SiSe2 (I-42d)
functional: PBE
cell volume per atom: 27.5 Å³/atom
lab value: SiSe2 (Ibam): volume = 28.25 Å³/atom (diffraction)

AgInSe2 (I4/mcm)
functional: RPBE
cell volume per atom: 26.0 Å³/atom
lab value: AgInSe2 (I-42d): volume = 27.00 Å³/atom (diffraction)

CdCuO2 (P3m1), +2.4% uniaxial strain along [0001]
functional: LDA
remark: doubtful
cell volume per atom: 13.0 Å³/atom

TaV2MoO6 (R3), +1% uniaxial strain along [0001]
functional: CHGNet 0.3.0 (machine-learned potential)
remark: doubtful: it relaxed to a cell whose proportions differ from the given one's by over 8%
cell volume per atom: 12.1 Å³/atom